DFT results

- hexagonal La2O3: r2SCAN volume 16 Å³ per atom; vs experiment: La2O3 (Ia-3): volume = 18.62 Å³/atom (diffraction)
- chalcopyrite BeSiN2 (space group I-42d): PBEsol (remark: doubtful: it includes the strain energy of another functional's geometry) total energy with respect to the P-6m2 structure -1112 meV/atom
- BaPS3 (space group No. 14): MACE-MPA-0 (machine-learned potential) formation energy -1.2 eV/atom
- HgMnSe2 (space group No. 160): SCAN (remark: doubtful: it includes the strain energy of another functional's geometry) formation energy -0.5 eV/atom
- h-WO3 (space group No. 191), at 3 GPa: PBEsol dilatation ΔV/V -1.571 %
- ordered Ge0.125Si0.875C (space group No. 156), uniaxial [0001] strain of -2.25%: PBEsol average electron effective mass 0.34 m_e
- ordered Ge2.5Si0.5N4 (space group No. 216): PET-MAD-S 1.6+D3(BJ) (machine-learned potential) H_V (empirical estimate) 28.59 GPa, longitudinal wave velocity of the polycrystalline aggregate 9.052 km s⁻¹, isotropic aggregate V_S 5.487 km s⁻¹, θ_D from elastic constants 852.7 K
- β-Zn2V2O7 (space group C2/m): GW (G₀W₀@PBE) theoretical minimum vertical band gap 3.948 eV
- Li6NBr3 (space group C2/m): GW (G₀W₀@PBE) theoretical minimum vertical band gap 3.894 eV
- SiO2 (space group No. 33), (001) plane strained biaxially by +3%: SCAN theoretical energy gap 6.0 eV; vs experiment: unstrained SiO2 (amorphous): band gap = 9.1 eV
- CoTi2P2Cl2 (space group No. 8): PET-OMat-S (machine-learned potential) volume 19 Å³ per atom
- MnFe2 (space group No. 164), (0001) plane strained biaxially by -4.5%: LDA (remark: without LO-TO splitting) top zone-centre optical mode 295 cm⁻¹
- Mg6GaSb (space group No. 187): PET-OMAD-S (machine-learned potential) (remark: without LO-TO splitting) top zone-centre optical mode 267 cm⁻¹
- PbHgTe2 (space group R-3m), at 3 GPa: LDA DOS within ~0.2 eV of E_F 0.358 states/eV per atom, ⟨v_F⟩ 7.276 10⁵ m/s
- AlB5As6 (space group No. 187): LDA directionally averaged hole effective mass (harmonic mean) 0.439 m_e
- WMoN2 (space group Pmm2), +2% biaxial strain in the (010) plane: LDA DOS within ~0.2 eV of E_F 0.559 states/eV per atom, ⟨v_F⟩ 5.138 10⁵ m/s